Calculated properties

At the AM05 level, willemite-II Si3N4 (I-43d) shows a volume of 9.7 Å³/atom. In the lab, Si3N4 (P63/m) shows a volume of 10.39 Å³/atom (200 K, diffraction).
At the PBE level, Nb2MoCo9 (P63mc) shows a volume of 12.3 Å³/atom.
At the PBE level, Ti4MoC5 (R-3m) (+0.5% uniaxial strain along [0001]) shows a volume of 10.2 Å³/atom.
At the PBE level, B1 AgCl (-3% biaxial strain in the (110) plane) shows a volume of 21.7 Å³/atom. As measured, unstrained AgCl (Fm-3m) has a volume of 21.33 Å³/atom (diffraction).